Calculated properties

TaNbBi$_{2}$ (Cm) by WC → average volume per atom 22.8 Å3/atom
SiO$_{2}$ (P6$_{3}$22), under 8 GPa by non-SCC DFTB (tight binding) → average volume per atom 12.7 Å3/atom [lab value: SiO2 (P3221) at ambient pressure: volume 12.54 Å³/atom (diffraction)]
CuFeP (P-62m) by PBE → average volume per atom 12.0 Å3/atom
SiGe (Pnma) by GFN1-xTB (tight binding) → average volume per atom 23.1 Å3/atom
Ga4Sb3As (Cm), +1% biaxial strain in the (001) plane by PBE → average volume per atom 28.8 Å3/atom
V$_{7}$Fe$_{6}$ (R-3m) by PBEsol → average volume per atom 11.7 Å3/atom
Zr$_{2}$SSe$_{3}$ (P-3m1), ordered P-3m1 structure with 12% unlike-atom pairs by rev-vdW-DF2 → average volume per atom 24.6 Å3/atom
MgZnSe2 (R-3m), +1% uniaxial strain along [0001] by PBE → average volume per atom 20.3 Å3/atom
HfTaSi (Ima2) by PBE → average volume per atom 17.4 Å3/atom
Cd$_{2}$Ta$_{3}$ (P4/mbm) by PBEsol → average volume per atom 18.5 Å3/atom
EuBi2O4Br (P4/mmm), -2.4% biaxial strain in the (001) plane by PBE → average volume per atom 17.8 Å3/atom [lab value: unstrained EuBi2O4Br (P4/mmm): volume 17.46 Å³/atom (diffraction)]
Al$_{5}$P$_{4}$As (I-4), under uniaxial strain of -1.2% in the [001] direction by GFN1-xTB (tight binding) → average volume per atom 21.4 Å3/atom